Calculated properties

BaCaBeSb$_2$ (Cmc2$_1$) (+1.6% biaxial strain in the (100) plane) was studied in r2SCAN, where its lattice constant a equals 4.511 Å, its lattice constant b equals 18.27 Å, its lattice constant c equals 7.476 Å, its density equals 4.636 g/cm³, its mean distance to the nearest neighbour equals 2.927 Å and its shortest distance from Sb to its first shell of neighbours equals 2.646 Å.

Within PBEsol, L12 Pd$_3$Sn (Pm$\bar{3}$m) is found to have a lattice constant a of 3.975 Å, a density of 11.58 g/cm³, a mean distance to the nearest neighbour of 2.811 Å and a mean distance from Pd to its 12 nearest neighbours of 2.811 Å. As measured, Pd3Sn (Pm-3m) has a = 3.978 Å (ordered Cu3Au type).

Y$_6$BiO$_{12}$ (R$\bar{3}$) was studied in r2SCAN, where its lattice constant a equals 9.911 Å, its lattice constant c equals 9.341 Å, its density equals 5.858 g/cm³, its mean distance to the nearest neighbour equals 2.176 Å, its shortest distance from Bi to its first shell of neighbours equals 2.105 Å and its longest distance from Bi to its first shell of neighbours equals 2.105 Å.

MgCN$_2$ (P6$_3$/mmc) was studied in r2SCAN, where its lattice constant a equals 3.262 Å, its lattice constant c equals 9.421 Å, its density equals 2.460 g/cm³ and its mean distance to the nearest neighbour equals 1.467 Å.

Within r2SCAN, Ba2SeS2 (C2/m) is found to have a lattice constant a of 8.108 Å, a lattice constant b of 6.063 Å, a lattice constant c of 6.471 Å, a density of 4.429 g/cm³, a mean distance to the nearest neighbour of 2.821 Å and a β of the conventional cell of 100.0 °.

Li$_2$ScMnSe$_4$ (P2/m) was studied in r2SCAN, where its lattice constant a equals 6.539 Å, its lattice constant b equals 3.807 Å, its lattice constant c equals 6.725 Å, its density equals 4.500 g/cm³, its mean distance to the nearest neighbour equals 2.659 Å and its β of the conventional cell equals 108.8 °.

HfPd6Zn (P4/mmm) was studied in r2SCAN, where its lattice constant a equals 3.945 Å, its lattice constant c equals 7.811 Å, its density equals 12.06 g/cm³, its mean distance to the nearest neighbour equals 2.763 Å, its shortest distance from Hf to its first shell of neighbours equals 2.789 Å and its longest distance from Hf to its first shell of neighbours equals 2.797 Å.

Within r2SCAN, ordered Sn$_{1.5}$Si$_{1.5}$Pb (Amm2) (at 3 GPa) is found to have a lattice constant a of 4.313 Å, a lattice constant b of 8.602 Å, a lattice constant c of 12.42 Å, a density of 6.163 g/cm³, a mean distance to the nearest neighbour of 2.552 Å and a shortest distance from Sn to its first shell of neighbours of 2.595 Å.

HgBr$_3$ (C2) was studied in PBEsol, where its lattice constant a equals 12.08 Å, its lattice constant b equals 6.291 Å, its lattice constant c equals 8.930 Å, its density equals 5.111 g/cm³, its mean distance to the nearest neighbour equals 2.594 Å and its β of the conventional cell equals 122.5 °.

TaTe$_4$ (P4/mcc) (+1.6% uniaxial strain along [001]) was studied in r2SCAN, where its lattice constant a equals 6.608 Å, its lattice constant c equals 7.026 Å, its density equals 7.484 g/cm³, its mean distance to the nearest neighbour equals 2.898 Å, its shortest distance from Ta to its first shell of neighbours equals 2.898 Å and its longest distance from Ta to its first shell of neighbours equals 2.898 Å. When unstrained TaTe4 (P4/mcc) is measured, a = 6.515, c = 6.811 Å (X-ray diffraction).

Within HSE06, tetragonal SrC$_2$ is found to have a lattice constant a of 4.111 Å, a lattice constant c of 6.794 Å, a density of 3.229 g/cm³, a mean distance to the nearest neighbour of 1.758 Å, a shortest distance from C to its first shell of neighbours of 1.252 Å and a longest distance from C to its first shell of neighbours of 1.252 Å. Measurements on it find a = 4.12, c = 6.72 Å (CaC2 type) and a density of 3.19 g/cm³ (pycnometry).

Within r2SCAN, Hg3ZnS2Te2 (Pmm2) (+1.2% biaxial strain in the (001) plane) is found to have a lattice constant a of 4.359 Å, a lattice constant b of 4.421 Å, a lattice constant c of 12.01 Å, a density of 7.081 g/cm³, a mean distance to the nearest neighbour of 2.618 Å and a shortest distance from S to its first shell of neighbours of 2.444 Å.

Within r2SCAN, Cs$_2$Li$_2$Cd$_2$Te$_3$Se (C2) is found to have a lattice constant a of 6.510 Å, a lattice constant b of 15.64 Å, a lattice constant c of 6.512 Å, a density of 4.840 g/cm³, a mean distance to the nearest neighbour of 2.977 Å and a β of the conventional cell of 90.42 °.

AlSnS$_2$ (I4/mcm) was studied in r2SCAN, where its lattice constant a equals 7.918 Å, its lattice constant c equals 6.077 Å, its density equals 3.658 g/cm³, its mean distance to the nearest neighbour equals 2.461 Å and its mean distance from S to its 2 nearest neighbours equals 2.279 Å.

Within r2SCAN, CdHg2SeTe2 (I-4m2) is found to have a lattice constant a of 4.579 Å, a lattice constant c of 19.12 Å, a density of 7.024 g/cm³ and a mean distance to the nearest neighbour of 2.771 Å.

AuPt$_2$Zn (I$\bar{4}$m2) (-3% biaxial strain in the (001) plane) was studied in r2SCAN, where its lattice constant a equals 3.896 Å, its lattice constant c equals 8.016 Å, its density equals 17.81 g/cm³, its mean distance to the nearest neighbour equals 2.755 Å, its shortest distance from Zn to its first shell of neighbours equals 2.755 Å and its longest distance from Zn to its first shell of neighbours equals 2.795 Å.